First-principles data

formula, symmetry, case, theory, remark, result, expt.
LiBPbO4, "I-4, #82", on the lattice of LiBGeO4, PBEsol, -, lowest optical phonon at the zone centre (negative if imaginary) 139.9 cm⁻¹; mean electronic relative permittivity 4.545; long-wavelength refractive index (mean over directions) 2.132; birefringence (extraordinary less ordinary index) 0.103, -
Hf3Sn3N8 (hafnium tin nitride), "P-6, #174", on the lattice of Ge3Sn3N8, PET-OMAD-S (machine-learned potential), -, lowest optical phonon at the zone centre (negative if imaginary) -235.0 cm⁻¹, -
2H-tungsten diselenide, -, +0.5% biaxial strain in the (0001) plane, LDA, -, lowest optical phonon at the zone centre (negative if imaginary) 24.49 cm⁻¹; mean electronic relative permittivity 12.93; long-wavelength refractive index (mean over directions) 3.596, "unstrained WSe2 (P63/mmc): refractive index = 4.5 (at 589 nm, only one index listed)"
Cs4BaBr6 (cesium barium bromide), "R-3c, #167", "+3.6% uniaxial strain along [11-20], other dimensions held", PET-MAD-S 1.6 (machine-learned potential), -, "energy relative to the unstrained cell 2.406 meV/atom; uniaxial stress, positive in tension 0.472 GPa", -
Co2AgCu intermetallic, "R3m, #160", -, EAM (force field), -, shear modulus (Hill average) 41.81 GPa; Young's modulus (Hill average) 113.9 GPa; elastic constant C11 206.7 GPa; elastic constant C12 106.8 GPa; elastic constant C13 93.57 GPa; elastic constant C33 242.6 GPa, -
ReO3-type tungsten(VI) oxide, -, +0.8% biaxial strain in the (110) plane, PBE+rVV10L, without LO-TO splitting, top optical phonon 571 cm⁻¹, -
ordered Mg0.5Zn0.5, "P63/mmc, #194", +2.4% uniaxial strain along [0001], MACE-MPA-0 (machine-learned potential), -, volume 18.3 Å³ per atom, -
Mo3NbS3Se2Te3, "Pm, #6", +2.25% uniaxial strain along [100], PBE+D3(BJ), doubtful, density of states within about 0.4 eV of the Fermi level 0.280 states/eV per atom, -
ordered MoSe1.5S0.5, -, sheet, MS2, doubtful: it includes the strain energy of another functional's geometry, energy of formation -0.74 eV per atom, -
ordered BeSe0.75S0.25, "P-43m, #215", "-3% biaxial strain in the (111) plane, other dimensions held", PBE, -, lowest optical phonon at the zone centre (negative if imaginary) 140.8 cm⁻¹; mean electronic relative permittivity 5.934, -
In6PAs4Sb, "P3m1, #156", -, PBE, -, lattice constant a 4.398 Å; lattice constant c 21.59 Å; density 5.241 g/cm³; mean distance to the nearest neighbour 2.669 Å; shortest distance from As to its first shell of neighbours 2.662 Å; longest distance from As to its first shell of neighbours 2.689 Å, -
Ni6SbS2, I4mm, -, optB88-vdW, -, energy of formation -0.26 eV per atom, -
Fe7CoPdNi5 intermetallic, "P4mm, #99", -, PBEsol, -, density of states within about 0.4 eV of the Fermi level 0.912 states/eV per atom; spin polarisation near the Fermi level -33.27 %; largest spin moment on one atom 2.658 μB, -
Pb2Cs2Cl3I3, "P-4m2, #115", at 6 GPa, PBE, -, volume 36.7 Å³ per atom, -
LuScMn4O8 (lutetium scandium manganese oxide), "C2/m, #12", -, PBEsol, not the ground state, energy of formation -2.21 eV per atom, -
lead(II) chloride, "P42/mnm, #136", on the lattice of CaCl2, r2SCAN, -, hole mass (harmonic mean over directions) 0.876 m_e, -
ordered W0.25Mo0.75N, "P-1, #2", -, PBE, -, volume 10.1 Å³ per atom, -
Pd2NiCd, Pmm2, spins ferromagnetic, LDA+SOC, -, largest spin moment on one atom 0.245 μB, -
InBBi2, R3m, -, r2SCAN, doubtful, density of states within about 0.2 eV of the Fermi level 0.491 states/eV per atom, -
Hf2SnSiO8, Cmm2, +0.75% biaxial strain in the (010) plane, mBJ, -, mean electron mass 0.56 electron masses, -
HfSi3CGe3, Pmm2, -1% biaxial strain in the (100) plane, PET-MAD-S 1.6 (machine-learned potential), -, volume 19.4 Å³ per atom, -
ordered Sn0.0625Ge0.0625Si0.875, "P-4m2, #115", -, PBE, -, mean electron mass 0.27 electron masses, -
InGa2AsSb2, "P3m1, #156", -, PBEsol, -, volume 28.6 Å³ per atom, -
NbTaAsP, "Imm2, #44", +1% uniaxial strain along [100], PBE, doubtful, density of states within about 0.2 eV of the Fermi level 0.149 states/eV per atom, -
MoNbCN, "P3m1, #156", +1.5% uniaxial strain along [0001], LDA, -, calculated band gap 0.00 eV, -
HfGeSi4N8, I-4, +1% uniaxial strain along [001], GFN1-xTB (tight binding), -, mean electron mass 1.16 electron masses, -
LiZn2O3, C2/c, -, r²SCAN+D3(BJ), doubtful, density of states within about 0.4 eV of the Fermi level 0.574 states/eV per atom, -
ordered CdSe0.5Te0.5, "R3m, #160", -, bond-order (force field), -, volume 30.7 Å³ per atom, -
CrCoAs, P-62m, -, AM05, not the ground state, density of states within about 0.2 eV of the Fermi level 1.084 states/eV per atom; spin polarisation near the Fermi level 19.38 %; largest spin moment on one atom 2.499 μB, -
indium bismuthide, "P63/mmc, #194", -, r2SCAN, -, volume 30.9 Å³ per atom, InBi (P4/nmm): volume = 29.88 Å³/atom (diffraction)
tungsten phosphide, "P-6m2, #187", -, PBE+rVV10L, -, volume 14.5 Å³ per atom, WP (Pnma): volume = 14.39 Å³/atom (diffraction)
ordered SnS1.5Te0.5, "R-3m, #166", -, PBE, -, energy of formation -0.38 eV per atom, -